Computed values

DFT-PBEsol gives orthorhombic TiWNb2O8 (Cmmm, no. 65) a bulk modulus of 256 GPa.
rVV10 gives alpha-CF4 (C2/c) (at 3 GPa) (remark: doubtful) a hole mass (harmonic mean over directions) of 5.941 m_e.
DFT-HSE06 predicts that Ag3NbS3Se (R3m) has an electron effective mass of 1.24 electron masses.
BLYP predicts that tetragonal Ni3Pd2PtFe4 (P4mm, no. 99) has a magnetic moment of 1.4 μB per atom.
SevenNet-0 (machine-learned potential) predicts that rock-salt ScSe (-1.5% biaxial strain in the (111) plane) has a volume of 20 Å³ per atom. Experimentally, unstrained ScSe (Fm-3m) has a volume of 20.09 Å³/atom (diffraction).
DFT-r2SCAN gives monoclinic In4SiO8 (C2/m, no. 12) (at 8 GPa) a volume of 12 Å³ per atom.
DFT-HSE06 predicts that tetragonal Ba2OTe (P4/nmm, no. 129) (-1% biaxial strain in the (001) plane) has a strain normal to the (001) plane of 0.424 %.
DFT-r2SCAN predicts that orthorhombic SnGe2Si2 (Imm2, no. 44) (+4.5% uniaxial strain along [100]) has a calculated band gap of 0.0 eV.
DFT-PBEsol predicts that tetragonal SmSF (P4/nmm, no. 129) has a volume of 17 Å³ per atom. In experiments on SmSF (P4/nmm), the volume is 17.18 Å³/atom (diffraction).
DFT-r2SCAN predicts that orthorhombic Cu3Ag5 (Amm2, no. 38) (-0.8% uniaxial strain along [010]) has a volume of 15 Å³ per atom.
LAK predicts that ZrTiPd2 (P4/mmm) (-0.5% biaxial strain in the (001) plane) has a volume of 18 Å³ per atom.
DFT-HSE06 predicts that tetragonal Pd9Co2Mn (P4/mmm, no. 123) has a calculated band gap of 0.0 eV.
SevenNet-l3i5 (machine-learned potential) predicts that IrCo6Ti5 (Cmmm) has a formation energy of -0.4 eV per atom.
DFT-r2SCAN gives hexagonal Co3Mo2Si (P6_3/mmc, no. 194) a bulk modulus of 288 GPa.
DFT-HSE06 predicts that monoclinic MgGeAl2In2S8 (Cm, no. 8) has a calculated smallest direct gap of 2.017 eV.
r2SCANh predicts that tetragonal Bi2MgO6 (P4_2/mnm, no. 136) has an onset of strong absorption (10 per μm) of 2.685 eV, a reflectance at 589 nm of 18.58 %, a refractive index at 589 nm of 2.464, an extinction coefficient at 589 nm of 0.324, a refractive index at 193 nm of 1.856 and an extinction coefficient at 193 nm of 0.817.
HSE12 gives C6H8I4Hg2N2 (P-1) a calculated smallest direct gap of 3.670 eV.
DFT-PBEsol gives trigonal CrHfCN (P3m1, no. 156) (remark: not the ground state) a formation energy of -0.4 eV per atom.
DFT-PBEsol predicts that RuCu2O2F4 (C2/m) (on the lattice of RuAg2O2F4) has an onset of strong absorption (10 per μm) of 0.784 eV, a reflectance at 589 nm of 81.35 %, a refractive index at 589 nm of 0.202, an extinction coefficient at 589 nm of 1.701, a refractive index at 193 nm of 1.635 and an extinction coefficient at 193 nm of 0.492.
DFT-PBEsol gives cubic AlAg2NaF6 (Fm-3m, no. 225) a volume of 12 Å³ per atom.
AM05 gives monoclinic Co4V3TaGe4 (Pm, no. 6) a density of states within about 0.4 eV of the Fermi level of 0.837 states/eV per atom.
MACE-MPA-0 (machine-learned potential) predicts that CdSn5Te6 (C2/m) (+3% biaxial strain in the (001) plane) has a volume of 33 Å³ per atom.
v2-sregTM predicts that monoclinic InBa2SbP (P2_1/m, no. 11) has a density of states within about 0.2 eV of the Fermi level of 0.466 states/eV per atom.
PET-OMat-S (machine-learned potential) predicts that monoclinic FeTeSe (P2/m, no. 10) has a lowest optical phonon at the zone centre (negative if imaginary) of 122.7 cm⁻¹.
DFT-PBEsol gives tetragonal Zn3Cd2Se5 (I-4m2, no. 119) (+3.6% biaxial strain in the (001) plane, other dimensions held) an electron effective mass of 0.06 electron masses.
optPBE-vdW gives rhombohedral Ag2ScNaCl6 (R3, no. 146) (at 1.5 GPa) a volume of 23 Å³ per atom.
SevenNet-l3i5 (machine-learned potential) predicts that orthorhombic Al4ScY (Pmma, no. 51) has a volume of 19 Å³ per atom.
DFT-PBEsol gives monoclinic PuRb2O2Cl4 (C2/m, no. 12) a lattice constant a of 11.41 Å, a lattice constant b of 7.437 Å, a lattice constant c of 5.592 Å, a density of 4.153 g/cm³, a mean distance to the nearest neighbour of 2.502 Å and a β of the conventional cell of 97.02 °. When it is measured, a = 11.383, b = 7.534, c = 5.503 Å (100 K, X-ray diffraction, on the paper's own axes).
DFT-HSE06 gives hexagonal Zr2Hf2C2SeS (P-6m2, no. 187) (P-6m2 order with 32% unlike pairs) a calculated band gap of 0.0 eV.
DFT-PBEsol predicts that monoclinic Ba3N2 (C2/m, no. 12) has a density of states within about 0.4 eV of the Fermi level of 0.519 states/eV per atom.
WC gives monoclinic Al6WMo (C2/m, no. 12) a density of states within about 0.2 eV of the Fermi level of 0.532 states/eV per atom, a spin polarisation near the Fermi level of 0.73 % and a largest spin moment on one atom of 0.342 μB.
WC gives Ba5P2OSe (P4/mmm) a hole mass (harmonic mean over directions) of 0.287 m_e.